CuNb8Ni3 (C2/m, no. 12) by MACE-MPA-0 (machine-learned potential) → formation energy from the elements -0.05 eV per atom
Rb2TeCl4Br2 (I4/mmm), -1.6% uniaxial strain along [110] by RS-DDH → calculated energy gap 3.87 eV
Ti4FeAl5 (P4/mmm) by PBEsol+SOC → DOS within ~0.2 eV of EF 0.923 states/eV per atom
Ge4ScTiZr4 (P4/m, no. 83), with the lattice vectors of ScZr4TiSi4 by PET-OMat-S (machine-learned potential) → bulk modulus K 137 GPa
Cs2Ag2ZrSe4 (C2) by PET-MAD-S 1.6+D3(BJ) (machine-learned potential) → formation energy from the elements -1.05 eV per atom
CoRh2Se4 (C2/m, no. 12) by r2SCAN meta-GGA → unit-cell edge length a 12.61 Å, cell length b 3.723 Å, c lattice constant 6.498 Å, D_calc 7.363 g/cc, mean distance to the closest neighbouring atom 2.506 Å, ∠(a, c) of the conventional cell 120.9 deg
CdIrF6 (R-3), on the lattice of HgIrF6 by r2SCAN meta-GGA → shear modulus (VRH average) 12.86 GPa, VRH Young's modulus 32.72 GPa, elastic stiffness constant C11 32.05 GPa, elastic stiffness constant C12 11.32 GPa, elastic stiffness constant C13 23.13 GPa, elastic stiffness constant C33 58.10 GPa
C28H18N2O2 (P21/c, no. 14), at 3 GPa by optPBE-vdW → calculated lowest direct bandgap 0.230 eV; vs expt.: C28H18N2O2 (P21/c): optical gap = 1.7 eV (film, UV-vis absorption edge)
CuO6Zn5 (P3m1, no. 156) by MACE-MPA-0 (machine-learned potential) → cell volume per atom 12.3 Å^3/atom
Pb3Se2Te2Zn (Pmm2, no. 25) by DFT (PBEsol) (remark: without LO-TO splitting) → top zone-centre optical mode 186 cm⁻¹
MoIr3Co2 (P-6m2), on the lattice of MoCu3Co2 by LAK → total magnetic moment per atom 0.77 μB per atom
Ti2VMoC4 (C2/m) by HSE06 hybrid DFT → formation energy from the elements -0.67 eV per atom
Se2Te4V3 (P3m1, no. 156) by TM → DOS within ~0.2 eV of EF 0.311 states/eV per atom, degree of spin polarisation around EF 32.82 %, largest atomic spin magnetic moment 1.197 Bohr magnetons
CaSb2Sc (I4/mmm, no. 139) by r2SCAN meta-GGA → lowest optical-branch frequency at the BZ center (negative for an imaginary mode) -65.41 cm⁻¹
CeN (Fm-3m), +0.5% biaxial strain in the (111) plane by DFT-LDA → DOS within ~0.2 eV of EF 1.423 states/eV per atom, ⟨vF⟩ 2.011 10⁵ m/s
Rb2SbSeCl5 (I4mm), +1.12% shear strain between [110] and [001] by DFT-LDA → elastic strain energy -0.384 meV/atom, shearing stress (τ) 0.076 GPa
CrV10 (C2/m, no. 12) by r2SCAN meta-GGA → D_calc 6.491 g/cc, mean distance to the closest neighbouring atom 2.524 Å, unit-cell edge length a 12.25 Å, cell length b 4.213 Å, c lattice constant 6.430 Å, ∠(a, c) of the conventional cell 120.1 deg
Al5As3Se3 (Pmm2, no. 25) by DD-r2SCANH → calculated lowest direct bandgap 2.369 eV
Ag3AsCd2O6 (C2/m, no. 12) by DFT (PBEsol) (remark: without LO-TO splitting) → top zone-centre optical mode 654 cm⁻¹
Al4Rh5Tl (P4/mmm, no. 123) by HSE12s → calculated energy gap 0.00 eV
Mn5NiCo6 (Cmmm) by r2SCAN meta-GGA → total magnetic moment per atom 2.21 μB per atom
bilayer nickelate La3Ni2O6 by HSE06 hybrid DFT → DOS within ~0.4 eV of EF 0.161 states/eV per atom
BaO6PbSn2 (Pmm2, no. 25), biaxial ε∥ = -1.5%, (010) plane by TPSS (remark: doubtful) → harmonic mean of the directional hole effective masses 1.294 mₑ
ordered Ba0.5Sr0.5TiO3 (Pmm2, no. 25) by DFT (PBEsol) (remark: without LO-TO splitting) → top zone-centre optical mode 717 cm⁻¹